Crystal, Symmetry, System, Theory, Remark, Result, observed
Ba2CrPaO6, Fm-3m, -, r2SCAN meta-GGA, -, maximum on-site magnetic moment 2.41 μ_B; magnetisation μ0M 0.00 T; E(lowest non-FM order) − E(FM) -9 meV per magnetic atom, -
Li3SbS4, "P-43m, no. 215", -, HSE06 hybrid DFT, -, total magnetic moment per atom 0.00 Bohr magnetons per atom, -
CsCr5Se8, "C2/m, no. 12", -, r2SCAN meta-GGA, -, ΔEf -0.97 eV atom⁻¹, -
MoBeB, I41md, -, r2SCAN meta-GGA, -, G 194.9 GPa; modulus of elasticity in tension 468 GPa, -
ScFe4As2, "P42/mnm, no. 136", -, r2SCAN meta-GGA, -, ΔEf -0.38 eV atom⁻¹, -
ErGaO3, "Cmcm, no. 63", -, r2SCAN meta-GGA, -, atomic volume 10.6 Å^3/atom, -
ordered K0.5Na0.5VN2, "Pmma, no. 51", pair: K Na, "a learned potential, in random cells that it relaxed and DFT didn't", -, ordering energy from a machine-learned potential -7 meV atom⁻¹, -
Cs2CuP, "Cmcm, no. 63", -, r2SCAN meta-GGA, -, crystal density 4.53 g/cm3; formation energy with respect to competing phases -41 meV atom⁻¹; E_coh per atom 2.56 eV atom⁻¹, -
CuSc3SiS7, "P63, no. 173", -, r2SCANh, -, computed bandgap 2.51 eV, -
Na2CrO4-type LiCoPO4, -, -, r2SCANh, -, computed direct gap Eg^dir 3.39 eV; crystal density 3.93 g/cm3, "LiCoPO4 (Pnma): optical gap = 4.6 eV (powder, main absorption edge in diffuse reflectance)"
spinel CdIn2O4, -, -, r2SCAN+U, -, computed direct gap Eg^dir 1.64 eV, -
Rb2TeO4, "I4/mmm, no. 139", -, r2SCAN meta-GGA, -, ΔEf -1.49 eV atom⁻¹, -
ScMgNi2H6, "Amm2, no. 38", -, r2SCAN meta-GGA, the magnetic order is undecided, maximum on-site magnetic moment 0.48 μ_B; magnetisation μ0M 0.17 T; unsigned degree of spin polarisation at EF 22 %; E(lowest non-FM order) − E(FM) 2 meV per magnetic atom, -
Si2H6Te, "P21, no. 4", -, r2SCAN+rVV10, -, crystal density 2.21 g/cm3; E_coh per atom 2.92 eV atom⁻¹, -
SmScSb, "I4/mmm, no. 139", -, DFT (PBE), -, atomic volume 26.8 Å^3/atom, -
KUVO6, P21/c, -, r2SCAN meta-GGA, -, crystal density 4.92 g/cm3; formation energy with respect to competing phases -42 meV atom⁻¹; E_coh per atom 6.03 eV atom⁻¹, -